MnFe₂Co₃ (P4/mmm, no. 123) | HSE03 | computed band gap E_g: 0.00 eV
In₃Al₃P₂Sb₄ (P3m1, no. 156), at 1.5 gigapascals | optB88-vdW | computed band gap E_g: 0.00 eV
CdCaTe₂ (P4/mmm, no. 123) | PBEsol+D3(BJ) | computed band gap E_g: 0.00 eV
ordered Mg₀.₂₅Cd₀.₅Zn₀.₂₅S (R3m, no. 160) | HSE03 | computed band gap E_g: 2.34 eV
ordered BaS₀.₅Se₀.₅ (R3̄m, no. 166), lattice parameters set to Pb₂SSe values | HSE | computed band gap E_g: 2.48 eV
chalcopyrite copper gallium sulfide | B3LYP | computed band gap E_g: 2.44 eV; vs observed: band gap 2.4 eV
HfTaNb₄N₆ (P6̄m2, no. 187) | GAM | computed band gap E_g: 0.00 eV
WMoIrCo (Pmmm), +2.4% biaxial strain in the (001) plane, other dimensions held | HSE | computed band gap E_g: 0.00 eV
AgIn₂NiBi₂ (F222, no. 22) | HSE | computed band gap E_g: 0.00 eV
ScGaAlN3 (Imm2), at 2.5 GPa | evGW@r2SCAN | computed band gap E_g: 3.52 eV
KIF6 (R-3) | DFT-LDA | computed band gap E_g: 3.93 eV
ordered NaLi₂As₀.₅Sb₀.₅ (Pmm2, no. 25) | HSE | computed band gap E_g: 1.16 eV
La₂ZnSi (Amm2, no. 38), lattice parameters set to La₂AlSi values | HSE12 | computed band gap E_g: 0.00 eV
BaAg2SiSe4 (I-42m), +1% biaxial strain in the (001) plane | HISS | computed band gap E_g: 1.61 eV; vs observed: unstrained BaAg2SiSe4 (tetragonal, I-42m): band gap 1.83 eV
ScCu₄In (F4̄3m, no. 216), [001] axis strained by +2.4%, remaining dimensions unchanged | HSE | computed band gap E_g: 0.00 eV
Mg2Cd4SeSTe4 (Cm) | optB86b-vdW | computed band gap E_g: 0.76 eV
Li3PSe4 (Pmn21) | HSE | computed band gap E_g: 2.93 eV
Al₂Si₂S₅O (Cm, no. 8) | HISS | computed band gap E_g: 3.38 eV
Al2BAs3 (P3m1), +2% biaxial strain in the (0001) plane | PBEsol+D3 | computed band gap E_g: 0.31 eV
aluminum nitride (Fm3̄m, no. 225) | HSE | computed band gap E_g: 6.04 eV; vs observed: AlN (phase not stated): band gap 6.2 eV (298 K, second group's measurement, ±0.1 eV, optical absorption)
In4NPAs2 (Amm2) | OFR2 | computed band gap E_g: 0.00 eV
mercury selenide (P3₂21, no. 154) | HSE (remark: doubtful: two programs disagree under PBEsol) | computed band gap E_g: 2.10 eV; vs observed: HgSe (F-43m): band gap 0.0 eV (zero-gap material)
aluminum phosphide (P4₂/mnm, no. 136) | HSE | computed band gap E_g: 2.52 eV; vs observed: AlP (F-43m): band gap 2.45 eV (300 K, indirect)
Ba₂ZrSnO₆ (Fm3̄m, no. 225) | GW (G₀W₀@r2SCAN) | computed band gap E_g: 6.17 eV; vs observed: BaZr0.5Sn0.5O3 (alloy, Pm-3m): band gap 4.2 eV (UV-vis diffuse reflectance at room temperature)
calcium zirconate (R3̄, no. 148) | r2SCAN+rVV10 | computed band gap E_g: 5.39 eV
Zn₄RhNi (I4/mmm, no. 139) | vdW-DF3-opt2 | computed band gap E_g: 0.00 eV
Ga3BP4 (R3m), -1% uniaxial strain along [0001] | BEEF-vdW | computed band gap E_g: 0.71 eV
TiNbCoSi₂ (I4̄m2, no. 119), at 2.5 gigapascals | TM | computed band gap E_g: 0.00 eV
CaMgPH (R3̄m, no. 166) | GGA-PBEsol | computed band gap E_g: 1.06 eV
ordered Ag₂Si₀.₅Ge₀.₅O₃ (Cm, no. 8) | HSE | computed band gap E_g: 1.15 eV
Ga6BAs7 (R3m), on the lattice of Al6BAs7 | r²SCAN | computed band gap E_g: 0.17 eV
HfZr₂SnC₄ (P3m1, no. 156) | HSE | computed band gap E_g: 1.48 eV